* quartz-type germanium dioxide: SevenNet-l3i5 (machine-learned potential) volume 14.4 Å³ per atom [experiment: volume = 13.53 Å³/atom (diffraction)]
* GST124 in R3m: rev-vdW-DF2 volume 31.2 Å³ per atom
* Co2NiPdPt2 in C2/m, (001) biaxial strain, ε = -1%: EAM (force field) volume 12.7 Å³ per atom
* AsMoP in Cmc2_1, uniaxial strain ε = +1.2% along [100]: GGA-PBE volume 16.1 Å³ per atom